ZrSnSi2O8 (space group I-4m2)
functional: SevenNet-l3i5 (machine-learned potential)
C44: 80.82 GPa
VRH Poisson's ratio: 0.308
polycrystalline P-wave velocity: 7.953 km/s
transverse wave speed c_T in a polycrystalline solid: 4.191 km/s
θ_D from the mean sound velocity: 623.9 K

SnO2 (space group P3121)
functional: SevenNet-l3i5+D3(BJ) (machine-learned potential)
cell volume per atom: 16 A^3/atom
experimental value: SnO2 (P42/mnm): volume = 11.91 Å³/atom (diffraction)